First-principles data

TiO2, (110) film, about 8 Å thick, with Se for the outermost O / PBEsol / work function 4.42 eV
tetragonal Cd<sub>2</sub>HgS<sub>3</sub> in I-4m2, #119, neutral point defect V<sub>Hg</sub>, 30-atom simulation cell, +1% equibiaxial strain parallel to (001) / HSE06 (remark: doubtful) / net spin magnetic moment per cell 0.243 μB / largest atomic spin magnetic moment 0.016 μB
Sb2SeTe2 in R3m / r2SCAN+rVV10 / calculated minimum direct band gap 0.230 eV [experimental value: Sb2SeTe2 (alloy, R-3m): band gap 0.24 eV (300 K, infrared transmission)]
tetragonal Sb<sub>2</sub>O<sub>2</sub>BrI in P4mm, #99, sheet, 2 monolayers / HSE06 (remark: doubtful) / electron affinity (EA) 5.21 eV
tetragonal NbS<sub>2</sub>(100) slab in P4<sub>2</sub>/mnm, #136, 15.0 Å thick layer / SevenNet-0 (machine-learned potential) / γ<sub>surf</sub> 0.04 J/m^2
NaCo₅O₃F₅ in Cm, monoclinic, neutral hydrogen interstitial (Hᵢ), 28-atom simulation cell, with respect to the elemental phases / PBE (remark: not the ground state) / defect formation energy -0.10 eV
trigonal LuCuNI(11-20) slab in P3m1, #156, 7.4 Å thick layer / PBE+D3(BJ)+U (remark: doubtful: it includes the strain energy of another functional's geometry) / γ<sub>surf</sub> 0.92 J/m^2
Ga3Al2As5 in Imm2, (100) surface, 4.1 Å film / PBE / electron affinity (EA) 3.63 eV
triclinic SiO<sub>2</sub> in P1, #1, point defect B<sub>Si</sub> (site 1 of 4), 1/8 substitution / PBE / substitutional energy 3.99 eV
Ga4Bi3Sb in I4mm, S substituting for Bi (site 2 of 2), 1 in 12 / PBE / unit-cell parameter a 6.540 angstrom / unit-cell parameter c 10.11 angstrom / average bond length at the dopant site (4 nearest neighbors) 2.551 angstrom / relative variation of the volume per atom -0.672 %
W2S3Te in Pmc21, sheet, 2 layers / HSE03 (remark: doubtful) / electron affinity (EA) 3.20 eV
orthorhombic RuPtO<sub>4</sub> in Cmmm, #65, point defect Cl<sub>O</sub> (next to 1 Pt and 2 Ru), 1/16 substitution / PBEsol / substitutional energy 2.55 eV
trigonal InGaAlN<sub>3</sub> in P3m1, #156, neutral point defect V<sub>Al</sub> (site 2 of 2), 36 atoms per supercell / PBEsol (remark: doubtful: the moment doesn't fit the electron count, so bands are partly filled on this k-mesh) / net spin magnetic moment per cell 2.499 μB / largest atomic spin magnetic moment 0.449 μB
trigonal LiAuSn<sub>2</sub> in P-3m1, #164 / r2SCAN / unit-cell parameter a 4.365 angstrom / unit-cell parameter c 5.528 angstrom
monoclinic Ir<sub>2</sub>PtNiSi<sub>4</sub> in Pm, #6, point defect Ga<sub>Si</sub> (site 4 of 4), 12.5% Ga-doped / PBE / electronic density of states near the Fermi level (within about 0.4 eV) 0.263 states/eV per atom
tetragonal YInGa<sub>2</sub>N<sub>4</sub> in I-4, #82, point defect Pb<sub>Y</sub>, 1/4 substitution / LAK (remark: doubtful: it includes the strain energy of another functional's geometry) / substitutional energy 5.11 eV
rhombohedral HfZrN<sub>2</sub>Cl<sub>2</sub> in R3m, #160, sheet, 1-layer-thick film / optB88-vdW / calculated band gap 2.11 eV
cubic ordered GaSb<sub>0.75</sub>P<sub>0.25</sub> in P-43m, #215 / PBE / electronic density of states near the Fermi level (within about 0.4 eV) 0.041 states/eV per atom / ΔH<sub>mix</sub> relative to GaSb (F-43m) and GaP (F-43m) 45.65 meV per atom
antifluorite Li<sub>2</sub>Se in Fm-3m, #225, point defect As<sub>Se</sub>, 1/16 substitution / PBE / substitutional energy 3.04 eV
β-Nb<sub>2</sub>N, point defect Bi<sub>Nb</sub>, 1/18 substitution / PBE / electronic density of states near the Fermi level (within about 0.4 eV) 0.460 states/eV per atom
NaCl-type LaAs / PBE / unit-cell parameter a 6.197 angstrom / mass per unit volume 5.968 g/cm^3 / nearest-neighbor distance averaged over all atoms 3.099 angstrom / smallest interatomic separation 3.099 angstrom [experimental value: a = 6.13 Å (NaCl type (B1))]
rock-salt NbC in Fm-3m, #225, point defect B<sub>C</sub>, 1/16 substitution / PBEsol / substitutional energy 0.19 eV
Fe3CoNi8 in Cmmm, neutral Ni vacancy (site 2 of 3), 24-atom cell, from the pure elements / PBE / defect formation energy 1.72 eV
monoclinic ordered In<sub>0.75</sub>Ga<sub>0.25</sub>N in Pm, #6 / PBE (remark: doubtful) / isotropic shear modulus μ (Hill approximation) 59.91 GPa / Hill Young's modulus E<sub>H</sub> 155.7 GPa / Voigt-Reuss-Hill Poisson ratio ν<sub>VRH</sub> 0.300 / Vickers hardness (empirical model) 9.047 GPa / longitudinal wave speed c<sub>L</sub> in a polycrystal 5.662 km/s / speed of sound (shear waves, polycrystal) 3.029 km/s